Calculated properties

CoSc$_2$ (I4/mcm) / DFT-r2SCAN / enthalpy of formation -0.2 eV/atom; vs measured: formation enthalpy = -80.2 kJ/mol (give or take 0.02, by direct synthesis calorimetry)
AuLiH$_2$ (R-3m) / DFT-r2SCAN / enthalpy of formation -0.3 eV/atom
NbLaCa$_2$O$_6$ (R3) / DFT-r2SCAN / cell length a 5.771 Å / c 14.96 Å / crystal density 4.708 g/cc / average nearest-neighbor distance 2.101 Å / shortest O–neighbor distance in the first coordination shell 1.951 Å / d$_{max}$ from O to its first coordination shell 2.395 Å
Zn$_4$ScMg (Pmmm) / DFT-HSE06 / Debye temperature Θ$_D$ from the average sound velocity 370.1 K
GaPt$_2$Zr$_2$Sb (I-42d), +2.4% uniaxial strain along [110], other dimensions held / DFT-r2SCAN / lowest ω$_{opt}$(Γ) (< 0 if imaginary) 94.01 1/cm
Ta2RhAu (P4/mmm) / BLYP / calculated band gap E$_g$ 0.0 eV
Ni$_2$CuLa$_2$ (Immm) / DFT-r2SCAN / calculated band gap E$_g$ 0.0 eV
IrCoTi$_2$Zr$_2$Si$_4$ (C222) / DFT-PBEsol / lowest ω$_{opt}$(Γ) (< 0 if imaginary) 77.90 1/cm
TaAlBa$_2$O$_6$ (Fm-3m) / WC (remark: doubtful: it includes the strain energy of another functional's geometry) / enthalpy of formation -3.1 eV/atom
ScGaAl2N4 (Cmmm), -1.5% uniaxial strain along [100] / DFT-HSE06 / cell length a 5.849 Å / length of lattice vector b 8.465 Å / c 2.988 Å / crystal density 5.043 g/cc / average nearest-neighbor distance 2.080 Å / shortest Al–neighbor distance in the first coordination shell 2.091 Å
ordered Rb$_{0.5}$K$_{0.5}$NbO$_3$ (R3m) / DFT-r2SCAN / electron effective mass m* 0.94 mₑ
CdAgAsO$_4$ (I-4) / DFT-HSE06 / atomic volume 17 A^3/atom
chalcopyrite CdGeP$_2$, -0.5% uniaxial strain along [001] / PET-OMat-S (machine-learned potential) / lowest ω$_{opt}$(Γ) (< 0 if imaginary) 62.41 1/cm
Ga$_2$Ag$_2$GeO$_6$ (C2/m), at 6 GPa / DFT-HSE06 / lowest ω$_{opt}$(Γ) (< 0 if imaginary) 53.14 1/cm
LaZn4 (I4/mmm) / DFT-r2SCAN / atomic volume 19 A^3/atom; vs measured: LaZn4 (Cmcm): volume = 20.01 Å³/atom (296 K, diffraction)
AgCa$_2$Sb (Fm-3m) / PET-MAD-S 1.6 (machine-learned potential) / lowest ω$_{opt}$(Γ) (< 0 if imaginary) 65.58 1/cm